WRuAl2 (space group No. 123); r²SCAN; D(E) averaged from about 0.2 eV below to about 0.2 eV above E_F 0.633 states/eV per atom; average electron speed at the Fermi level 5.119 10⁵ m/s; ħω_p (directional average) 6.163 eV; ab-plane unscreened plasma frequency 7.009 eV; intraband plasma frequency ω_p (E ∥ c) 3.964 eV; direction-averaged resistivity scaling figure of merit (ρ_0λ) 7.962 10⁻¹⁶ Ω m²
ordered Zn0.5Hg0.5Te (space group No. 156); PBE0; calculated band gap E_g 1.3 eV
BaGa2Ge2 (space group No. 139); PBEsol; calculated band gap E_g 0.0 eV
Cs3TaS2Po2 (space group No. 42); mBEEF (remark: doubtful); orientationally averaged effective hole mass (harmonic average) 1.439 m_e
CaMg2N2 (space group P-3m1), -0.75% uniaxial strain along [0001]; PBEsol; strain energy per atom 0.367 meV/atom; uniaxial stress σ (positive in tension) -1.149 GPa
reidite (ZrSiO4) (space group No. 88); SCAN+rVV10; calculated band gap E_g 4.8 eV [expt.: ZrSiO4 (I41/amd): band gap 7.1 eV (estimate from synchrotron-excited luminescence spectra)]
MnCo5Ni2 (space group No. 139), using the MnCo5Pt2 cell parameters; HSE06; calculated band gap E_g 0.0 eV
WMoSSe3 (space group Pmn21); TASK; orientationally averaged effective hole mass (harmonic average) 0.843 m_e